| Formula | Symmetry | Case | Method | Remark | Calculated minimum direct energy gap [eV] | measured |
|---|---|---|---|---|---|---|
| LiNa₅C₆ | Imm2 | - | HSE06@PBE | - | 4.701 | - |
| CoSbS | P2₁3 | (001) facet, 8.8 Å thick film | PBE | doubtful: the gap is so narrow that the bands may be crossed or inverted | 0.265 | bulk CoSbS (Pbca): band gap 0.69 eV (polycrystal, Arrhenius slope of the intrinsic resistivity above 700 K) |
| Sb₂SeTe₂ | R3m | - | HSE06 | - | 0.303 | Sb2SeTe2 (alloy, R-3m): band gap 0.38 eV (4.2 K, infrared transmission) |
| ScYN₂ | P4/mmm | (110) facet, 11.8 Å thick film | HSE03 | - | 0.863 | - |